First-principles data

We ran DFT (r2SCAN) on CoAl₇ (space group No. 225) (constrained to the CoPd₇ lattice) and found that its electronic density of states near the Fermi level (within about 0.2 eV) is 0.509 states/eV per atom and its highest spin moment of any atom is 0.238 μ_B. When Pb₂Cd₂S₃Te (space group No. 160) is calculated with AM05, the mean atomic volume is 31.8 Å3/atom. When Y₃PS₂ (space group No. 164) is calculated with DFT (r2SCAN), the electronic density of states near the Fermi level (within about 0.4 eV) is 0.366 states/eV per atom and the max. Γ phonon freq. (computed cell) is 326.7 cm-1. We ran SevenNet-0 (machine-learned potential) on Zr2CrN (space group R-3m) and found that its mean atomic volume is 16.3 Å3/atom. We ran DFT (r2SCAN) on SrAg₂Cu (space group No. 160) and found that its formation energy from the elements is -0.10 eV per atom. We ran EAM (force field) on TiFe₂Co₂Au (space group No. 44) (+1% equibiaxial strain in (001)) (remark: without LO-TO splitting) and found that its highest Γ-point phonon frequency is 411 cm-1. When Ag₁₀SiGe (space group No. 44) is calculated with DFT-PBEsol, the formation energy from the elements is 0.06 eV per atom. We ran MS1 on SrCaSc₄O₈ (space group No. 216) and found that its electron effective mass is 0.92 m₀. We ran r²SCAN+rVV10 on MgHgIrCu₃ (space group No. 160) and found that its theoretical energy gap is 0.00 eV. We ran optPBE-vdW on BaAg₃Sn (space group No. 42) and found that its electronic density of states near the Fermi level (within about 0.4 eV) is 0.455 states/eV per atom. When Fr₂AgAsCl₆ (space group No. 225) is calculated with DFT (r2SCAN), the electron effective mass is 0.35 m₀. We ran r²SCAN-L on FeSi-type PtAl (shear strain of +1.5% between the [110] and [001] directions) and found that its electronic density of states near the Fermi level (within about 0.2 eV) is 0.220 states/eV per atom, its strain-induced change in total energy is 0.780 meV atom⁻¹ and its stress in shear is 1.117 GPa. We ran PET-OMAD-S (machine-learned potential) on cubic perovskite BaNbO₃ and found that its Voigt–Reuss–Hill shear modulus is 91.13 GPa, its E_VRH is 233.5 GPa, its elastic stiffness constant C11 is 336.8 GPa, its elastic stiffness constant C12 is 98.54 GPa, its elastic stiffness constant C44 is 76.10 GPa and its Poisson's ratio from the Hill-averaged bulk and shear moduli is 0.281. We ran PET-OMAD-S (machine-learned potential) on Sc₂NiPtSb₂ (space group No. 115) and found that its Voigt–Reuss–Hill shear modulus is 59.35 GPa, its E_VRH is 151.0 GPa, its max. Γ phonon freq. (computed cell) is 268.5 cm-1, its mixing energy relative to ScPtSb and ScNiSb in the F4̄3m structure is 10.14 meV atom⁻¹, its Poisson's ratio from the Hill-averaged bulk and shear moduli is 0.273 and its polycrystalline longitudinal sound velocity is 4.798 km s⁻¹. We ran DFT-PBEsol on Sn₃Pb₃S₂Se₄ (space group No. 5) (-0.5% equibiaxial strain in (010)) (remark: without LO-TO splitting) and found that its highest Γ-point phonon frequency is 205 cm-1. When ZrGe (space group No. 194) is calculated with SCAN, the electronic density of states near the Fermi level (within about 0.2 eV) is 0.332 states/eV per atom, the ⟨vF⟩ is 4.990 10⁵ m/s and the relative energy vs. the Fm3̄m polymorph is 185.3 meV atom⁻¹. When Ti₂SnN (space group No. 166) is calculated with RPA@r²SCAN, the formation energy from the elements is -1.05 eV per atom. We ran hybrid DFT (HSE06) on Rh₃Al₅ (space group No. 187) and found that its lowest optical phonon frequency at Γ (imaginary shown as negative) is 53.68 cm-1. When Cs3NaMo2O8 (space group P-3m1) is calculated with hybrid DFT (HSE06), the mean atomic volume is 21.1 Å3/atom. We ran BLYP on YScP₂ (space group No. 123) and found that its mean atomic volume is 21.9 Å3/atom. We ran HSEsol+SOC on TaNbMo₂ (space group No. 225) and found that its ⟨vF⟩ is 8.115 10⁵ m/s. When MgLa₃Y₂ (space group No. 123) (uniaxially strained by +1.5% along [110], zero transverse strain) is calculated with MACE-MPA-0 (machine-learned potential), the lowest optical phonon frequency at Γ (imaginary shown as negative) is 48.92 cm-1. We ran PET-OMat-S (machine-learned potential) on KIrS₂ (space group No. 160) and found that its formation energy from the elements is -0.71 eV per atom. When NbIr (space group P4/mmm) (-0.8% biaxial strain in the (110) plane) is calculated with vdW-DF-cx, the mean atomic volume is 15.7 Å3/atom. Experimentally, unstrained NbIr (P4/mmm) has a volume of 15.67 Å³/atom (diffraction). We ran PET-OMat-S (machine-learned potential) on Cd₃GeN (space group No. 221) and found that its Voigt–Reuss–Hill shear modulus is 4.46 GPa, its E_VRH is 13.09 GPa, its elastic stiffness constant C11 is 78.82 GPa, its elastic stiffness constant C12 is 60.62 GPa, its elastic stiffness constant C44 is 2.65 GPa and its Poisson's ratio from the Hill-averaged bulk and shear moduli is 0.467. We ran DFT-PBEsol on TiPtSi (space group No. 216) (+1% equibiaxial strain in (001)) and found that its mean atomic volume is 16.7 Å3/atom. We ran DFT-PBEsol on NbTaRuC (space group P-6m2) and found that its mean atomic volume is 13.5 Å3/atom. We ran MACE-MPA-0 (machine-learned potential) on CaBi2HfO6 (space group R3) (-1.2% biaxial strain in the (0001) plane) (remark: without LO-TO splitting) and found that its highest Γ-point phonon frequency is 627 cm-1. When Cs₂InCl₅ (space group No. 107) is calculated with DFT (r2SCAN) (remark: doubtful), the direction-averaged hole mass mh (harmonic mean) is 2.880 m₀. When SnSe2 (space group I-42d) (-3% uniaxial strain along [110]) is calculated with hybrid DFT (HSE06), the cell length a is 6.124 Å, the unit-cell parameter c is 10.54 Å, the crystal density is 4.649 g/cm^3, the average nearest-neighbour interatomic distance is 2.541 Å, the smallest first-neighbour distance of selenium is 2.541 Å and the maximum first-shell Se–neighbour separation r_max is 2.541 Å. In experiments on unstrained SnSe2 (trigonal, P-3m1), the density is 6.01 g/cm³. When CuSc₂O (space group No. 160) (+1.5% equibiaxial strain in (0001)) is calculated with DFT (r2SCAN), the theoretical energy gap is 0.00 eV. When CaHfSb₂ (space group No. 160) (constrained to the CaTiSb₂ lattice) is calculated with HSE12, the theoretical energy gap is 0.00 eV.